First-principles data

| formula | symmetry | method | result | observed |
|---|---|---|---|---|
| Cu2HfTe3 | C2/m | r2SCAN meta-GGA | volume 25.1 Å³/atom | volume = 24.42 Å³/atom (diffraction) |
| Mg2PbP2 | Pnma | HSE06 hybrid DFT | calculated band gap 1.18 eV | - |
| TlFeSe2 | C2/m | r2SCAN+rVV10 | largest atomic moment 3.24 μB; magnetisation 0.00 T; lead of parallel spins over the best other order -494 meV per magnetic atom | ordered moment = 2.1 μB (for Fe, moment perpendicular to chain) |
| Li2MgH4 | Cmmm | r2SCAN+rVV10 | calculated least direct gap 4.55 eV | - |
| MgNiIrH6 | P312 | a learned potential, on a structure that the potential relaxed and DFT didn't | volume by a learned potential, on a structure that it relaxed and DFT didn't 8.23 Å³ per atom; formation energy by a learned potential, on a structure that it relaxed and DFT didn't -0.036 eV per atom; energy above rivals by a learned potential, on a structure that it relaxed and DFT didn't 191 meV per atom | - |
| Cs2HgPdCl6 | I4/mmm | HSE06 hybrid DFT | calculated least direct gap 3.05 eV; density 4.09 g/cm³; energy above competing phases 13 meV/atom | - |
| LiSn | I213 | PBEsol with the coupling to phonons | Sommerfeld coefficient γ 2.83 mJ/(mol K²) | - |
| ZrPtGe | F-43m | r2SCAN meta-GGA | formation energy -1.12 eV/atom | - |
| Ag2Te3 | C2 | r2SCAN, of the electrons alone, at long wavelengths | birefringence 2.034; refractive index 4.410 | - |
| MoPd3Cu2H | Pmm2 | r2SCAN meta-GGA | calculated band gap 0.00 eV | - |
| KIO3 | P1 | r2SCAN, of the electrons alone, at long wavelengths | refractive index 1.792; birefringence 0.077 | refractive index = 1.6959 (at 589 nm, least principal value) |
| CaLu2H4O2 | Imm2 | HSE06 hybrid DFT | calculated least direct gap 3.59 eV | - |
| TiAl4C4 | R-3m | r2SCAN meta-GGA | volume 10.4 Å³/atom | - |
| BiC2O3 | C2/m | r2SCAN+rVV10 | calculated band gap 2.43 eV | - |
| CsTaB2O6 | Pmn21 | HSE06 hybrid DFT | calculated least direct gap 5.29 eV | - |
| K3(NO2)2I | C2/m | PBE0 | band gap by PBE0 4.63 eV | - |